DFT results

Q: What does DFT (r2SCAN) give for Rh2Ta (No. 65) (biaxially strained by +0.8% in the (001) plane)?
A: The lattice constant a is 3.943 Å, the lattice constant b is 12.09 Å, the lattice constant c is 3.777 Å, the density is 14.27 g/cm³, the mean distance to the nearest neighbour is 2.689 Å and the shortest distance from Ta to its first shell of neighbours is 2.651 Å.

Q: What does DFT (r2SCAN) give for CdHgSeTe (R3m) (+2% biaxial strain in the (0001) plane)?
A: The lattice constant a is 4.595 Å, the lattice constant c is 43.31 Å, the density is 6.537 g/cm³, the mean distance to the nearest neighbour is 2.749 Å, the shortest distance from Cd to its first shell of neighbours is 2.742 Å and the longest distance from Cd to its first shell of neighbours is 2.852 Å.

Task: estimate the hybrid DFT (HSE06) result for Cs2HfCl6 (Fm-3m).
Answer: lattice constant a 10.67 Å, density 3.588 g/cm³ and mean distance to the nearest neighbour 2.751 Å
In experiments on it, a = 10.421 Å (300 K, powder X-ray diffraction) and the density is 3.9 g/cm³ (single crystal).

Task: estimate the DFT (r2SCAN) result for AlZnSbTe (No. 160).
Answer: lattice constant a 4.349 Å, lattice constant c 21.29 Å, density 4.881 g/cm³ and mean distance to the nearest neighbour 2.639 Å